Simulation summary

Within PBEsol, orthorhombic Lu2Mn3NiGe4 (C222) is found to have a mean density of states in a window of roughly ±0.2 eV centred on EF of 0.584 states/eV per atom, a spin polarization near the Fermi level of 0.69 % and a largest on-site spin moment of 2.183 Bohr magnetons.
Within PBEsol+DMFT, rhombohedral BiTiO3 (R-3c) is found to have a calculated E_gap of 0.00 eV.
Within PET-OMAD-S (machine-learned potential), CaSiAs2 (I-42d) (remark: without LO-TO splitting) is found to have a top zone-centre optical mode of 412 cm-1.
Within PBEsol+SOC, orthorhombic MnPd2PtO6 (Cmmm) is found to have a mean density of states in a window of roughly ±0.2 eV centred on EF of 0.405 states/eV per atom, a largest on-site spin moment of 4.065 Bohr magnetons and a largest absolute orbital contribution to an atom's magnetic moment of 0.015 Bohr magnetons.
orthorhombic RbBa2TaO5 (Immm) was studied in r²SCAN (remark: doubtful), where its orientationally averaged effective hole mass (harmonic average) equals 3.409 m_0.
Within mTASK, rhombohedral Mg2CdHg4S7 (R3m) is found to have a conduction-band effective mass of 0.17 m_0.
rhombohedral In4BP5 (R3m) was studied in AM05 (remark: doubtful: it includes the strain energy of another functional's geometry), where its heat of formation equals 0.01 eV per atom.
Mg2HgI6 (C2/m) was studied in HSE06, where its calculated E_gap equals 2.26 eV.
rhombohedral NiMo3Se8 (R-3) was studied in v2-sregTM (remark: doubtful), where its mean density of states in a window of roughly ±0.4 eV centred on EF equals 0.328 states/eV per atom, its spin polarization near the Fermi level equals -51.09 % and its largest on-site spin moment equals 1.713 Bohr magnetons.
hexagonal Zr4GeC2P (P-6m2) was studied in r²SCAN, where its mass per unit volume equals 6.304 g/cc, its mean nearest-neighbor separation equals 2.447 angstrom, its lattice parameter a equals 3.410 angstrom, its c lattice constant equals 12.88 angstrom and its mean distance d_avg of the 3 nearest atoms from the Zr site equals 2.345 angstrom.
TiCo4Ag3 (I4/mmm) was studied in EAM (force field) (remark: without LO-TO splitting), where its top zone-centre optical mode equals 279 cm-1.
Within vdW-DF2, triclinic Cu2TeI2Br4 (P-1) is found to have a volume per atom of 35.1 Å3/atom.
Within PBEsol, La4Al2O (I4/mmm) (on the lattice of La4Ga2O) is found to have a mean nearest-neighbor separation of 2.696 angstrom and a mean distance d_avg of the 9 nearest atoms from the Al site of 3.315 angstrom.
Within rVV10, monoclinic PdNb2S4Se2 (C2/m) (uniaxially strained by +1% along [010]) is found to have a calculated E_gap of 0.00 eV.
Within PBEsol, corundum-type In2O3 (+0.75% (11-20) biaxial strain) is found to have a lowest ω_opt(Γ) (< 0 if imaginary) of 120.3 cm-1.
Within AK13, cubic NbRuBi (F-43m) is found to have a mean electronic dielectric constant ε∞ of 24.20, a zero-frequency electronic refractive index (directional average) of 4.919 and a birefringence (ne − no) of 0.000.
BeZn2CdSeTe3 (Pm) was studied in r²SCAN, where its mass per unit volume equals 5.474 g/cc, its mean nearest-neighbor separation equals 2.491 angstrom, its lattice parameter a equals 7.379 angstrom, its lattice constant b equals 4.219 angstrom, its c lattice constant equals 7.398 angstrom and its ∠(a, c) of the conventional cell equals 109.9 °.
monoclinic ordered CaCu2Se0.5S1.5 (Cm) was studied in PET-MAD-S 1.6 (machine-learned potential), where its heat of formation equals -1.08 eV per atom.
Within PBEsol, tetragonal ordered Ru2ZnSn0.5Ge0.5 (P4/mmm) is found to have a bulk resistivity at room temperature of 17.6 uOhm cm.
PtTe5 (Cmmm) was studied in optB88-vdW, where its volume per atom equals 30.5 Å3/atom.
IrGaS (Pmn21) was studied in r²SCAN, where its calculated E_gap equals 0.82 eV.
When VS2 (P-3m1) is measured, the highest zone-centre phonon is 390 cm⁻¹ (powder, 5 K, far-infrared absorption in a CsI pellet). 2H-VS2 (P63/mmc) was studied in HSE06+D3(BJ) (remark: without LO-TO splitting), where its top zone-centre optical mode equals 493 cm-1.
cubic HfSe (F-43m) was studied in LDA, where its mean density of states in a window of roughly ±0.2 eV centred on EF equals 1.341 states/eV per atom, its Fermi velocity averaged over the Fermi surface equals 2.865 10⁵ m/s and its E − E(P-6m2) equals 959.0 meV/atom.
Within PET-OMat-S+D3(BJ) (machine-learned potential), trigonal Ba2SrBi2 (P-3m1) (remark: without LO-TO splitting) is found to have a top zone-centre optical mode of 101 cm-1.
Within r²SCAN, tetragonal ordered Cs0.5Rb0.5Au (P4/mmm) is found to have a heat of formation of -0.34 eV per atom.
rhombohedral ordered Ga0.375Al0.625P (R3m) was studied in PET-OMAD-S (machine-learned potential), where its volume per atom equals 20.3 Å3/atom.
rhombohedral KMg2BO3Br2 (R32) was studied in PBEsol+U, where its mean electronic dielectric constant ε∞ equals 2.398, its zero-frequency electronic refractive index (directional average) equals 1.549 and its birefringence (ne − no) equals 0.002.
Ta5NbC4 (P4/m) (at 3 GPa) was studied in r²SCAN (remark: without LO-TO splitting), where its top zone-centre optical mode equals 570 cm-1.
rhombohedral Sr2AuP (R-3m) was studied in r²SCAN, where its conduction-band effective mass equals 0.27 m_0.
In the lab, CaF2 (Fm-3m) shows a volume of 13.59 Å³/atom (298 K, diffraction). Within HSE06, fluorite CaF2 is found to have a volume per atom of 13.6 Å3/atom.
Hf2SnS6 (P-3m1) was studied in optB88-vdW (remark: without LO-TO splitting), where its top zone-centre optical mode equals 348 cm-1.
tetragonal TaPdZn2 (P4/mmm) was studied in PET-OMat-S (machine-learned potential) (remark: without LO-TO splitting), where its top zone-centre optical mode equals 203 cm-1.